DFT results

Within DFT-HSE06, tetragonal Cl5 Cs2 In1 (P4/mmm, no. 123) (-1% uniaxial strain along [100]) is found to have a calculated band-gap energy of 4.4 eV.
Hf2Ir3CuSi4 (P-4m2) was studied in HSEsol, where its calculated band-gap energy equals 0.0 eV.
hexagonal As2 Ba3 Sb1 (P-62m, no. 189) was studied in evGW0@PBEsol, where its calculated band-gap energy equals 0.9 eV.
Within DFT-HSE06, rhombohedral Co1 Cu2 Ga1 Sc4 (R-3m, no. 166) (+1.2% biaxial strain in the (10-10) plane) is found to have a calculated band-gap energy of 0.0 eV.
monoclinic Cd1 Se4 W1 (P2/c, no. 13) was studied in DFT-HSE06, where its calculated band-gap energy equals 0.0 eV.
Within DFT-HSE06, trigonal Gd2 S2 Te1 (P-3m1, no. 164) is found to have a calculated band-gap energy of 2.1 eV.
Within LDA (VWN), wurtzite MgSe is found to have a calculated band-gap energy of 2.4 eV. As measured, MgSe (zinc blende, F-43m) has a band gap of 4.05 eV (300 K).
monoclinic ordered Sn1.5Si1.5N4 (C2, no. 5) (+0.5% uniaxial strain along [001]) was studied in mBEEF, where its calculated band-gap energy equals 1.8 eV.
Within DFT-HSE06, tetragonal Cr1 Rh9 V2 (P4/mmm, no. 123) is found to have a calculated band-gap energy of 0.0 eV.
Within TPSSh, hexagonal B1 F15 O3 Te3 (P6_3/m, no. 176) (-3% biaxial strain in the (0001) plane) is found to have a calculated band-gap energy of 5.8 eV.
SnGe3C6 (I-4m2) was studied in DFT-PBEsol, where its calculated band-gap energy equals 0.0 eV.
triclinic As1 Bi2 In5 Sn1 Te1 (P1, no. 1) (on the lattice of In5SnSb2AsTe) was studied in DFT-PBEsol, where its calculated band-gap energy equals 0.0 eV.
Ruddlesden-Popper Ba2SnO4 (I4/mmm) (-1% uniaxial strain along [110]) was studied in DFT-r2SCAN, where its calculated band-gap energy equals 3.5 eV.
Within HSE12, RbK2Yb3S6 (C2/m) (remark: doubtful: a missing or small moment may come from starting with too little spin, or none) is found to have a calculated band-gap energy of 0.0 eV.
Within DFT-PBEsol, Rh7Ag (Fm-3m) (+2.4% biaxial strain in the (001) plane, other dimensions held) is found to have a calculated band-gap energy of 0.0 eV.
orthorhombic Ag1 Al1 Cd2 Se4 (Fmm2, no. 42) was studied in DFT-HSE06, where its calculated band-gap energy equals 1.8 eV.
orthorhombic Al1 B3 Ga4 P8 (Pmm2, no. 25) was studied in r2SCAN0, where its calculated band-gap energy equals 2.0 eV.
orthorhombic Cl1 Ga2 I1 S2 (Pmm2, no. 25) was studied in r2SCANh, where its calculated band-gap energy equals 1.4 eV.
tetragonal ordered TaW0.5Mo2.5 (I4/mmm, no. 139) was studied in DFT-HSE06, where its calculated band-gap energy equals 0.0 eV.
orthorhombic Ag2 Ba1 Cu2 Eu1 Ge4 (C222, no. 21) was studied in DFT-HSE06, where its calculated band-gap energy equals 0.0 eV.
Within DFT-PBEsol, tetragonal TlSe is found to have a calculated band-gap energy of 0.0 eV. In the lab, TlSe (I4/mcm) shows a band gap of 0.74 eV (298 K).
Within DFT-HSE06, tetragonal Al5 S4 Si1 (I4/m, no. 87) is found to have a calculated band-gap energy of 0.0 eV.
orthorhombic Cu1 Sb1 Se1 (Pmn2_1, no. 31) was studied in DFT-PBEsol, where its calculated band-gap energy equals 0.0 eV.
Within optB86b-vdW, B-V2O5 is found to have a calculated band-gap energy of 1.3 eV. In the lab, V2O5 (layered bulk V2O5, Pmmn) shows an optical gap of 2.35 eV (optical measurement from earlier literature).